Calculated properties

We ran PBE+D3(BJ) on WMoS$_{4}$ (space group R3m, rhombohedral) (+2% uniaxial strain along [11-20]) and found that its volume per atom is 17 Å³/atom. We ran PBEsol on tetragonal LaOF (space group P4/nmm, tetragonal) and found that its volume per atom is 16 Å³/atom. Experimentally, LaOF (P4/nmm) has a volume of 16.32 Å³/atom (diffraction). We ran PBEsol on Zr$_{2}$TiGeO$_{8}$ (space group Cm, monoclinic) (+3% biaxial strain in the (100) plane) and found that its volume per atom is 13 Å³/atom. When calcite-type SrCO$_{3}$ (space group R-3c, rhombohedral) (-3% uniaxial strain along [1-100]) is calculated with PBEsol, the volume per atom is 14 Å³/atom. Experimentally, unstrained SrCO3 (Pnma) has a volume of 12.84 Å³/atom (diffraction). We ran MEAM (force field) on CoAl$_{3}$ (space group P4/mmm, tetragonal) and found that its volume per atom is 14 Å³/atom. We ran PBEsol on Y$_{2}$CdSe$_{4}$ (space group P3m1, trigonal) (at 0.5 GPa) and found that its volume per atom is 32 Å³/atom. We ran PBEsol on Ti2RuFeO6 (space group R3) (at 4.5 GPa) and found that its volume per atom is 9 Å³/atom. When SnSiO4 (space group I41md) (-1.2% biaxial strain in the (001) plane) is calculated with rigid-ion Morse (force field), the volume per atom is 10 Å³/atom. We ran PBE+D3(BJ) on In2CS (space group P3m1) (+2% biaxial strain in the (0001) plane) and found that its volume per atom is 22 Å³/atom. We ran Tersoff (force field) on zinc-blende SiGe and found that its volume per atom is 21 Å³/atom. We ran PET-OMat-S (machine-learned potential) on ZnFeC$_{2}$O$_{6}$ (space group R-3, rhombohedral) and found that its volume per atom is 10 Å³/atom. When Nb$_{2}$W$_{3}$ (space group Fmmm, orthorhombic) (+1.5% biaxial strain in the (001) plane) is calculated with AM05, the volume per atom is 17 Å³/atom. We ran PBE+U on Li$_{2}$CuFeO$_{3}$ (space group P4$_{2}$/mnm, tetragonal) and found that its volume per atom is 11 Å³/atom. We ran MACE-MPA-0 (machine-learned potential) on Mg2CdZnTe4 (space group Cm) and found that its volume per atom is 34 Å³/atom. We ran PBEsol on InGa$_{6}$Sb$_{7}$ (space group Imm2, orthorhombic) (+0.75% uniaxial strain along [010]) and found that its volume per atom is 29 Å³/atom. We ran rev-vdW-DF2 on AuBr (space group P42/ncm) (+0.8% biaxial strain in the (001) plane) and found that its volume per atom is 28 Å³/atom. As measured, unstrained AuBr (P42/ncm) has a volume of 28.02 Å³/atom (diffraction). We ran GFN1-xTB (tight binding) on zinc-blende AlP (space group F-43m) and found that its volume per atom is 21 Å³/atom. We ran WC on Rb$_{2}$Sn$_{2}$H$_{5}$Br (space group P4/mmm, tetragonal) (at 1 GPa) and found that its volume per atom is 20 Å³/atom. When Ge$_{5}$Sn$_{3}$ (space group Pmm2, orthorhombic) is calculated with GFN1-xTB (tight binding), the volume per atom is 27 Å³/atom. We ran PET-OMat-S (machine-learned potential) on TaNbVN$_{3}$ (space group P-6, hexagonal) (+2% biaxial strain in the (11-20) plane) and found that its volume per atom is 11 Å³/atom. We ran r2SCAN on Fe2S3 (space group R-3c) and found that its volume per atom is 14 Å³/atom. When Zr$_{3}$SiO$_{8}$ (space group C2/m, monoclinic) is calculated with rigid-ion Morse (force field), the volume per atom is 12 Å³/atom. When As$_{3}$N$_{5}$ (space group Imm2, orthorhombic) is calculated with r2SCAN, the volume per atom is 11 Å³/atom. We ran PET-OMAD-S+D3(BJ) (machine-learned potential) on Mo$_{2}$Se$_{3}$Te (space group P3m1, trigonal) (+2.4% biaxial strain in the (0001) plane) and found that its volume per atom is 20 Å³/atom.